At the DFT-PBEsol level, ordered Rb4Sn0.5Ge0.5S4 (F-43m) shows an atomic volume of 32.3 Å³ per atom. According to DFT-PBEsol, GeHf2N4 (P21/m) (at 5 GPa) has an atomic volume of 14.0 Å³ per atom. According to rev-vdW-DF2, ordered W0.5Mo0.5Se0.25Te1.75 (P3m1) (-1% (0001) biaxial strain) has an atomic volume of 24.6 Å³ per atom. At the AM05 level, CHfN2Zr2 (P3m1) shows an atomic volume of 12.0 Å³ per atom. At the DFT (LDA) level, VSnSe4 (P-3m1) (spins ferromagnetic) shows an atomic volume of 21.5 Å³ per atom. According to DFT (LDA), RbTe2Se6 (R-3m) has an atomic volume of 33.1 Å³ per atom. At the DFT-PBEsol level, γ-CuTi shows an atomic volume of 13.8 Å³ per atom. In experiments on it, the volume is 14.22 Å³/atom (diffraction). At the DFT-PBE level, CHfNZr (P4/mmm) shows an atomic volume of 12.2 Å³ per atom. According to GFN1-xTB (tight binding), MoSi4C5 (P3m1) (+0.8% uniaxial strain along [11-20]) has an atomic volume of 11.9 Å³ per atom. At the DFT-PBEsol level, Ge4Si (C2/m) shows an atomic volume of 22.3 Å³ per atom. At the SevenNet-0 (machine-learned potential) level, germanium (Ge) shows an atomic volume of 23.8 Å³ per atom. Measurements on it find a volume of 22.63 Å³/atom (diffraction). According to AM05, AsSn4 (I4/mmm) has an atomic volume of 25.1 Å³ per atom. According to SevenNet-l3i5 (machine-learned potential), monoclinic barium bismuthate (C2/m) has an atomic volume of 17.2 Å³ per atom. In the lab, it shows a volume of 16.51 Å³/atom (diffraction). At the DFT-PBE level, ordered InP0.2As0.4Sb0.4 (R3m) shows an atomic volume of 31.9 Å³ per atom. According to SCAN, rock-salt niobium monocarbide (Fm-3m) has an atomic volume of 11.4 Å³ per atom. Measurements on it find a volume of 11.16 Å³/atom (diffraction). According to DFT (r2SCAN), C6NbTa2Ti2V (Amm2) (-1.5% axial strain in the [001] direction) has an atomic volume of 10.4 Å³ per atom. At the SevenNet-0 (machine-learned potential) level, cubic cesium thallium trichloride (Fm-3m) (-3% axial strain in the [111] direction) shows an atomic volume of 36.1 Å³ per atom. According to PET-MAD-S 1.6 (machine-learned potential), Mg3SeTe2 (Imm2) has an atomic volume of 31.1 Å³ per atom. At the Stillinger-Weber (force field) level, CdTe (P6422) (+2% uniaxial strain along [0001]) shows an atomic volume of 32.7 Å³ per atom. In experiments on unstrained CdTe (F-43m), the volume is 34.01 Å³/atom (diffraction). At the DFT-PBE level, zinc silicon nitride (ZnSiN2) (P3m1) (-1% axial strain in the [0001] direction) shows an atomic volume of 10.7 Å³ per atom. At the PBE+D3(BJ) level, arsenic monoselenide (AsSe) (P-3m1) shows an atomic volume of 22.0 Å³ per atom. Measurements on AsSe (P21/c) find a volume of 26.68 Å³/atom (diffraction). At the PET-OMat-S (machine-learned potential) level, CoTi2 (P-3m1) shows an atomic volume of 14.7 Å³ per atom. Experiment gives CoTi2 (Fd-3m) a volume of 12.70 Å³/atom (diffraction). According to DFT-PBE, ordered Mg0.75Zn0.25O (R-3m) has an atomic volume of 9.9 Å³ per atom. According to GFN1-xTB (tight binding), ordered Sn0.125Ge0.875 (Pmm2) (+1.6% (001) biaxial strain) has an atomic volume of 25.7 Å³ per atom.